[rVV10] HfVSe3Te (P3m1), on the lattice of HfSnSe3Te: lowest zone-centre optic mode frequency (negative when imaginary) = -112.6 1/cm
[LDA] Ta₂C (Fd-3m) (remark: doubtful: it includes the strain energy of another functional's geometry): E_form = -0.48 eV/atom [experiment: Ta2C (P-3m1): formation enthalpy = -197.5 kJ/mol (298 K)]
[BEEF-vdW] BeZnGe2N4 (I-4): electron effective mass m* = 0.24 m₀
[PBEsol] KVI₃ (P6₃/mmc) (remark: not the ground state; doubtful: the gap is so narrow that the bands may be inverted): hole conductivity effective mass (directional harmonic mean) = 2.614 m₀
[DD-PBE0] CuAlTe₂ (Pm): calculated VBM–CBM gap = 1.52 eV [experiment: CuAlTe2 (chalcopyrite, I-42d): band gap = 2.06 eV (300 K)]
[PBEsol] Hf₃ZrTi₂Au₃Cu₃ (Cmm2): volume per atom = 16.9 Å3/atom
[r2SCAN] Ag₂ScBO₄ (I-4), under +2.4% shear between [100] and [001]: lowest zone-centre optic mode frequency (negative when imaginary) = 62.46 1/cm, ε_∞ (isotropic average) = 4.589, direction-averaged n(0) = 2.142
[SG4] Sr₃TiAl₂O₉ (P-3m1): volume per atom = 11.2 Å3/atom
[HSE06] InAlAsSb (Pmm2): lowest zone-centre optic mode frequency (negative when imaginary) = 38.89 1/cm
[PBEsol] BaSr₂Cd (I4/mmm), same cell size and shape as BaSr₂Zn: average DOS within approximately ±0.2 eV of the Fermi level = 0.904 states/eV per atom
[HSE06] MgCd₂Hg₂Te₅ (Imm2) (remark: without LO-TO splitting): highest phonon wavenumber at q = 0 (without LO–TO splitting) = 265 1/cm
[r2SCAN+D3(BJ)-ATM] BaSrSe2O6 (R-3), +1.5% uniaxial strain along [1-100]: ε_∞ (isotropic average) = 3.022, direction-averaged n(0) = 1.738
[Stillinger-Weber (force field)] HgZn₅Te₆ (C222) (remark: without LO-TO splitting): highest phonon wavenumber at q = 0 (without LO–TO splitting) = 274 1/cm
[PBEsol] SrCaNCl (P6₃mc) (remark: doubtful): hole conductivity effective mass (directional harmonic mean) = 2.802 m₀
[HSE06] Zn₂SnSe₄ (I-4): volume per atom = 26.0 Å3/atom
[DD-RSH-CAM] MgSnF₆ (Fm-3m): calculated direct band gap = 12.65 eV
[HSE06] Ti₄TaC₄ (I4/m): average DOS within approximately ±0.2 eV of the Fermi level = 0.315 states/eV per atom
[r2SCAN] MgSiN₂ (P3m1): volume per atom = 10.8 Å3/atom
[GW (G0W0@r2SCAN)] Ti4Ni4In2BiSb (I-4), -1.5% biaxial strain in the (001) plane, other dimensions held: calculated direct band gap = 0.785 eV
[HSE06] In₃SbSeS (Cmcm): calculated VBM–CBM gap = 0.00 eV
[HSE06] MgCu₂GeTe₄ (I-42m): calculated VBM–CBM gap = 0.99 eV
[PBEsol] Zr₄C₂SbP (P-6m2): bulk modulus B = 161 GPa
[PBEsol] BaCuSi₂ (R-3m): lowest zone-centre optic mode frequency (negative when imaginary) = 101.0 1/cm, ρ_ab (phonon-limited, 300 K) = 29.10 μΩ cm, c-axis ρ_e-ph at 300 K = 55.10 μΩ cm, λ_ep = 0.546, mean free path l_e of conduction electrons at 300 K = 6.210 nm
[r2SCAN] HfV₂Al₄ (I4/mmm) (remark: without LO-TO splitting): highest phonon wavenumber at q = 0 (without LO–TO splitting) = 422 1/cm
[optB88-vdW] ZrNbN₂ (P4/mmm): average DOS within approximately ±0.2 eV of the Fermi level = 0.462 states/eV per atom, avg. Fermi velocity v_F = 8.105 10⁵ m/s
[PET-MAD-S 1.6 (machine-learned potential)] cubic perovskite AgZnF₃: volume per atom = 12.6 Å3/atom [experiment: volume = 11.77 Å³/atom (diffraction)]
[optB88-vdW] BaSrCaAs2 (Cmc21) (remark: doubtful: it includes the strain energy of another functional's geometry): E_form = -1.25 eV/atom
[TPSSh] YHf₂NbO₈ (I-4), same cell size and shape as ScHf₂NbO₈: calculated direct band gap = 4.656 eV
[HSE06] Rh₂CuAl (P4/mmm): average DOS within approximately ±0.2 eV of the Fermi level = 0.599 states/eV per atom, avg. Fermi velocity v_F = 4.339 10⁵ m/s
[HISS+SOC] Cs₄ZnP₂ (R-3m), +1.6% (0001) biaxial strain, out-of-plane dimension fixed: calculated VBM–CBM gap = 1.61 eV
[r2SCAN] NaInS2 (R3m), on the lattice of NaScS2: mean nearest-neighbour distance = 2.677 Å, avg. NN distance at the In site (6 neighbors) = 2.620 Å
[HSE06] Ta₃Pt₄Cu (Pmmm): volume per atom = 15.5 Å3/atom